bcc Fe(001) (Im$\bar{3}$m, #229) (11.3 Å film) was studied in PBE, where its average nearest-neighbor distance equals 2.447 Å, its separation of the film's two opposite outermost atomic planes equals 9.996 Å and its shortest interatomic distance d$_{min}$ equals 2.439 Å. Mg$_{4}$PdZn (C2/m, #12) was studied in PET-OMat-S (machine-learned potential) (remark: without LO-TO splitting), where its ω$_{max}$(Γ) equals 281 1/cm. Within PBE, V$_{2}$CrTa$_{3}$C$_{6}$ (P$\bar{6}$, #174) is found to have a theoretical density of 9.684 g/cc, an average nearest-neighbor distance of 2.041 Å, a lattice parameter a of 5.130 Å, a c lattice constant of 5.785 Å, a V–neighbour distance averaged over the 3 closest atoms of 2.081 Å and a Cr–neighbour distance averaged over the 3 closest atoms of 1.907 Å. A sheet of MoTe2 (P21/m) (1 layer) was studied in WC, where its vacuum work function equals 4.6 eV. When MoTe2 (1T' (monoclinic), P21/m) is measured, the work function is 4.5 eV (film, UPS).